DFT results

crystal, space group, case, functional, remark, result, measured
cubic Rb₂KYF₆, -, -, HSE06, -, computed smallest valence-to-conduction band separation at the same k-point 8.24 eV, -
KSrAs, "P4/nmm, tetragonal", -, r²SCAN+rVV10, -, magnetic moment per atom 0.00 μ_B/atom, -
Ta3Co2SiC, Fd-3m, -, r2SCAN, the magnetic order is undecided, magnetic moment per atom 0.29 μ_B/atom, -
Ti3VC2N2, I4/mmm, -, r2SCAN, -, formation energy -1.35 eV/atom, -
Mn₅Co₂Ga, "Pmn2₁, orthorhombic", -, r2SCAN, -, theoretical density 7.36 g/cm³; density of states at the Fermi energy 0.32 per eV per atom, -
ScFe₃Co₂, "P6/mmm, hexagonal", -, PBE, -, formation energy -0.10 eV/atom, -
V2F5, P21/c, -, r²SCAN+U, -, average volume per atom 12.1 Å3/atom, -
ZnIn₂At₄, "P2₁, monoclinic", -, HSE06, -, computed smallest valence-to-conduction band separation at the same k-point 2.15 eV, -
TlNbF₆, "R3̄, rhombohedral", -, r2SCAN, -, theoretical density 5.27 g/cm³; E_coh per atom 4.82 eV/atom, -
calcium carbonate, "P6̄2c, hexagonal", -, HSE06, -, computed E_gap 6.31 eV, -
MnMoCl₅, "C222₁, orthorhombic", -, r²SCAN+U+rVV10, -, maximum magnetic moment on an individual atom 4.38 Bohr magnetons; magnetization 0.00 T, -
calcite-type gallium borate, -, -, "PBEsol, fully quasi-harmonic", -, "mean linear thermal expansion coefficient at room temperature (full QHA, PBEsol) 6.5 ppm/K", -
Cs₂MnVF₆, "P4/mmm, tetragonal", -, r²SCAN+U, -, computed E_gap 3.28 eV, -
LiSrSeF, "P4/nmm, tetragonal", -, HSE06, -, magnetic moment per atom 0.00 μ_B/atom, -
KBBF, "R32, rhombohedral", -, HSE06, -, computed E_gap 8.40 eV, optical gap 8.43 eV (UV absorption edge)
lead carbonate, "R3m, rhombohedral", "gap: own, wavelength: 589, thickness: 500", "r²SCAN+rVV10 with independent particles and r²SCAN+rVV10's gap, at long wavelengths", -, static refractive index in the independent-particle approximation 2.09; IPA birefringence Δn(0) in the static limit 0.266, "PbCO3 (cerussite, Pnma): refractive index 2.08 (at 589 nm, single listed value), size of the birefringence 0.274 (single crystal, natural gem mineral)"
Sr4Cr3O10, I4/mmm, -, r²SCAN+U, -, formation energy -2.70 eV/atom, -
Zr₂TiI₆, "R3̄m, rhombohedral", -, r²SCAN+rVV10, -, magnetovolume expansion 2.35 %; magnetic deformation proxy 0.60 %, -
tetragonal spinel MnV₂O₄, "I4₁/amd, tetragonal", "double counting: following, kelvin: 1200", PBEsol+DMFT at 1200 K, -, "spectral weight on magnetic ions normalised to the total at the poorer edge of the DMFT energy gap, assigned 0 if there is no gap or a broad band sets it 86 %", -
FeCoP, "F4̄3m, cubic", -, r2SCAN, -, theoretical density 6.39 g/cm³; energy above the convex hull of competing phases 143 meV per atom; E_coh per atom 4.55 eV/atom; density of states at the Fermi energy 0.25 per eV per atom, -
monoclinic silicon arsenide, "C2/m, monoclinic", -, r²SCAN+rVV10, -, theoretical density 3.74 g/cm³; energy above the convex hull of competing phases -35 meV per atom; E_coh per atom 4.05 eV/atom, density 3.76 g/cm³
nickel chloride, "Fd3̄m, cubic", -, r²SCAN+rVV10, -, magnetic moment per atom 0.67 μ_B/atom, -
Sc2Co, I4/mcm, -, PBE, -, formation energy -0.26 eV/atom, "formation enthalpy -80.2 kJ/mol (give or take 0.02, by direct synthesis calorimetry)"
TiW₄C₅, "R3̄m, rhombohedral", no spin, r2SCAN, -, theoretical density 13.61 g/cm³; E_coh per atom 7.79 eV/atom; density of states at the Fermi energy 0.14 per eV per atom, -